Simulation summary

monoclinic SbBN2 (space group Cm, no. 8)
functional: rVV10
enthalpy of formation: 0.0 eV atom⁻¹

tetragonal CaMnAsBi (space group I4/mmm, no. 139)
functional: r2SCAN
maximum local spin moment: 3.906 Bohr magnetons

orthorhombic GaSc5N6 (space group Amm2, no. 38), biaxially strained by -1.5% in the (001) plane
functional: PBEsol
me*: 0.46 m₀

hexagonal SnGe (space group P63mc, no. 186)
functional: GFN1-xTB (tight binding)
bulk modulus B0: 65 GPa

zinc blende GaP, at p = 4 GPa
functional: r²SCAN+D3(BJ)
calculated smallest valence-to-conduction band gap at the same k-point: 2.755 eV
experiment: GaP (zincblende, F-43m) at ambient pressure: smallest direct gap = 2.78 eV (300 K, at zone centre)

hexagonal VB2, biaxially strained by -2% in the (0001) plane
functional: MACE-MPA-0 (machine-learned potential)
remark: without LO-TO splitting
top zone-centre optical mode: 963 cm⁻¹

fcc Cu
functional: revTPSS
atomic volume: 11 Å³/atom
experiment: volume = 11.81 Å³/atom (diffraction)

trigonal SnSi5C6 (space group P31m, no. 157)
functional: r2SCAN
calculated energy band gap: 2.8 eV

CdHg3Se4 (space group P-43m), -1.5% biaxial strain in the (001) plane
functional: PET-MAD-S 1.6 (machine-learned potential)
remark: without LO-TO splitting
top zone-centre optical mode: 177 cm⁻¹

orthorhombic TaTi3Si4 (space group Pmmm, no. 47), uniaxial strain ∥ [001]: -3%, transverse dimensions constant
functional: PBEsol
remark: doubtful
energy relative to the unstrained structure: 12.18 meV/atom

BaSrZr2O6 (space group P4/mmm), +3.6% shear strain between [100] and [001]
functional: r2SCAN
average nearest-neighbor distance ⟨dNN⟩: 2.255 angstrom
minimum distance from O to its nearest neighbors: 2.089 angstrom
maximum first-shell bond length around oxygen: 2.090 angstrom

rhombohedral La4Zr3O12 (space group R-3, no. 148), under biaxial strain of +1% in the (0001) plane, other dimensions fixed
functional: PBEsol
average nearest-neighbor distance ⟨dNN⟩: 2.153 angstrom
minimum distance from Zr to its nearest neighbors: 2.061 angstrom
maximum first-shell bond length around zirconium: 2.173 angstrom

w-BN, biaxially strained by +1% in the (10-10) plane
functional: PBE
energy relative to the unstrained structure: 3.655 meV/atom
average in-plane stress (σxx + σyy)/2 (tensile > 0): 9.607 GPa

hexagonal MgMn6Sn6 (space group P6/mmm, no. 191), magnetic ordering: ferromagnetic
functional: LDA
average DOS within approximately ±0.4 eV of the Fermi level: 0.712 states/eV per atom
spin polarisation of the electronic states near the Fermi level: -24.92 %
maximum local spin moment: 2.272 Bohr magnetons
experiment: MgMn6Sn6 (P6/mmm): ordered moment = 2.32 μB (powder, for Mn, 2 K, neutron diffraction)

rhombohedral BiAlO3
functional: HSE06
calculated energy band gap: 4.0 eV

CdGeAs2 (space group Aem2), +0.8% biaxial strain in the (100) plane
functional: PET-MAD-S 1.6 (machine-learned potential)
atomic volume: 26 Å³/atom